Within r²SCAN, HfTaW2Si4 in Pmmm is found to have a volume of 15.3 Å³/atom. UGa in Cmmm (started as Cmmm) was studied in LDA, where its volume equals 18.6 Å³/atom. As measured, UGa (Cmcm) has a volume of 21.03 Å³/atom (diffraction). Within r²SCAN+D3(BJ)-ATM, D019 Ti₃Al ((10-10) in-plane biaxial strain of -2.4%) is found to have a volume of 15.9 Å³/atom. Experiment gives unstrained Ti3Al (P63/mmc) a volume of 16.72 Å³/atom (300 K, diffraction). Within GGA-PBEsol, WO3 in Pbcn (+3.6% uniaxial strain along [001]) is found to have a volume of 13.9 Å³/atom. Experiment gives unstrained WO3 (P21/c) a volume of 13.22 Å³/atom (diffraction). RbCdCl₂Br in P4/mmm was studied in HSE, where its volume equals 30.5 Å³/atom. EuNiGe₃ in I4mm was studied in GGA-PBEsol, where its volume equals 17.9 Å³/atom. Within vdW-DF3-opt2, Ag₇Al in Pmmm is found to have a volume of 17.0 Å³/atom. Within GGA-PBEsol, FeMnCo₂Pd₈ in P-31m is found to have a volume of 13.7 Å³/atom. Within SevenNet-0 (machine-learned potential), IrRh₂Pt₁₂ in I4/m (at a pressure of 5 GPa) is found to have a volume of 15.2 Å³/atom. Within r²SCAN, YZnAl in P6₃/mmc ((0001) in-plane biaxial strain of -1.2%) is found to have a volume of 20.4 Å³/atom. Within HSE, Nb₄W₃Mo₂ in P-3m1 is found to have a volume of 16.5 Å³/atom. Within r²SCAN, ZrTi₇N₄ in Amm2 (under uniaxial strain of +0.8% in the [100] direction) is found to have a volume of 12.9 Å³/atom. Cr₃Fe in Cmcm ((001) in-plane biaxial strain of -0.8%) was studied in r²SCAN, where its volume equals 11.2 Å³/atom. Within GGA-PBEsol, TaV3O8 in R-3 is found to have a volume of 9.4 Å³/atom. RTP (RbTiPO₅) (at a pressure of 10 GPa) was studied in PET-MAD-S 1.6+D3(BJ) (machine-learned potential), where its volume equals 12.5 Å³/atom. Experiment gives RbTiPO5 (Pna21) at ambient pressure a volume of 13.91 Å³/atom (293 K, diffraction). Within GGA-PBEsol, NiCdF₆ in R-3 (under uniaxial strain of -2% in the [0001] direction) is found to have a volume of 12.3 Å³/atom. Within SevenNet-l3i5 (machine-learned potential), MoAu₅ in P2/m is found to have a volume of 18.0 Å³/atom. Within PET-MAD-S 1.6 (machine-learned potential), MgCd₂ZnTe₄ in P-42m is found to have a volume of 33.0 Å³/atom. Within GGA-PBEsol, Pb₃Y₂MoO₉ in P-3m1 is found to have a volume of 14.8 Å³/atom. Within r²SCAN, Hf₂CrN in P6₃/mmc (remark: not the ground state) is found to have a volume of 15.4 Å³/atom. La₃FeAl₂O₉ in Cmmm (under uniaxial strain of -1.6% in the [010] direction) was studied in r²SCAN, where its volume equals 11.1 Å³/atom. Within GGA-PBEsol, Sc₆WO₁₂ in R-3 (under uniaxial strain of +1% in the [1-100] direction) is found to have a volume of 11.3 Å³/atom. In the lab, unstrained Sc6WO12 (R-3) shows a volume of 11.66 Å³/atom (diffraction). Within TM, AgInSeTe in R3m ((0001) in-plane biaxial strain of -2.4%) is found to have a volume of 30.1 Å³/atom. In₈NAs₄Sb₃ in R3m was studied in r²SCAN, where its volume equals 29.2 Å³/atom. IrMn in P4/mmm ((001) in-plane biaxial strain of +0.5%) was studied in r²SCAN, where its volume equals 13.8 Å³/atom. In the lab, unstrained IrMn (P4/mmm) shows a volume of 13.53 Å³/atom (diffraction). Within optB86b-vdW, LiNbFeSn in F-43m ((001) in-plane biaxial strain of -0.5%) is found to have a volume of 14.3 Å³/atom. hexagonal SrNiO3 in P63/mmc (+1.6% biaxial strain in the (11-20) plane) was studied in HSE, where its volume equals 12.2 Å³/atom. V2Au in C2/m (+0.5% biaxial strain in the (100) plane) was studied in r²SCAN, where its volume equals 14.7 Å³/atom. Within GGA-PBEsol, Ti₂RuNi₂Si₅ in I4mm (ordered, space group I4mm, 69% unlike pairs) is found to have a volume of 12.6 Å³/atom. cubic LaAlO3 in Pm-3m was studied in PET-MAD-S 1.6 (machine-learned potential), where its volume equals 10.8 Å³/atom. In experiments on it, the volume is 11.08 Å³/atom (diffraction). Re₂Co₂Pd₂GaAl in P-4m2 was studied in PET-OMat-S (machine-learned potential), where its volume equals 13.7 Å³/atom. Sr₂MnWO₆ in P2₁/c ((100) in-plane biaxial strain of +0.8%) was studied in HSE (remark: not the ground state), where its volume equals 13.0 Å³/atom. In experiments on unstrained Sr2MnWO6 (P21/c), the volume is 12.92 Å³/atom (diffraction).